DFT results

formula, symmetry, system, method, remark, mean atomic volume [Å^3/atom], observed
yavapaiite-type SrGeP₂O₈, C2/m, +1.2% equibiaxial strain in (001), DFT (PBEsol), -, 12, "unstrained SrGeP2O8 (C2/c): volume 12.17 Å³/atom (293 K, diffraction)"
Cu₄Sc₄Se₇S, Imm2, -, DFT (r2SCAN), -, 24, -
Sn₅SSe₅Te₄, P3m1, -, rev-vdW-DF2, -, 28, -
Hf₃NiO, Cmcm, -, hybrid DFT (HSE06), -, 15, -
TaMo₃S₇Te, P3m1, -, r2SCAN+D3(BJ), -, 19, -
TiSe2, Pa-3, -, GFN1-xTB (tight binding), -, 19, TiSe2 (P-3m1): volume 21.80 Å³/atom (diffraction)
TaV3Co4Ge4, Pm, -, MACE-MPA-0 (machine-learned potential), -, 13, -
θ-Al₂Cu, -, -, OFR2, -, 14, volume 14.96 Å³/atom (diffraction)
chalcopyrite AgInSe2, I-42d, +0.5% biaxial strain in the (110) plane, DFT (LDA), -, 27, unstrained AgInSe2 (I-42d): volume 27.00 Å³/atom (diffraction)
Pd₅PbAs, P4/mmm, -, DFT (LDA), -, 16, -
Sb₄TeSe₃Br₄, P3m1, -, PET-OMAD-S+D3(BJ) (machine-learned potential), -, 28, -
Fe₂PtAl₃, P4/mmm, +2% uniaxial strain parallel to [100], DFT (r2SCAN), -, 12, -
KIrTe₂, P3̄m1, -, GAM, -, 30, -
Pt7Pd, Fm-3m, at 6 GPa, DFT (r2SCAN), -, 15, -
BaPt₂Si, Pmmn, -, MACE-MPA-0 (machine-learned potential), -, 23, -
Na4Si3Ge, Pmm2, -, DFT (PBEsol), -, 24, -
Ca₄CdPb₂, R3̄m, -, PBEsol+D3(BJ), -, 29, -
manganese aluminum, P4/mmm, -0.75% uniaxial strain parallel to [001], DFT (LDA), -, 12, -
C₄₂H₂₄N₁₆Te₂, P1̄, -, r2SCAN+rVV10, doubtful: the cell isn't fully relaxed, 12, -
Mg4Cd2STe5, P3m1, -, DFT (r2SCAN), -, 26, -
CsErTe₂, R3̄m, -, DFT (PBEsol), -, 38, -
AlGaB₄, Immm, -, SevenNet-l3i5 (machine-learned potential), -, 9, -
carbon disulphide, Pbcn, -, r2SCAN+D3(BJ), -, 26, -
Sc6GaSi, P-6m2, -, TM, -, 20, -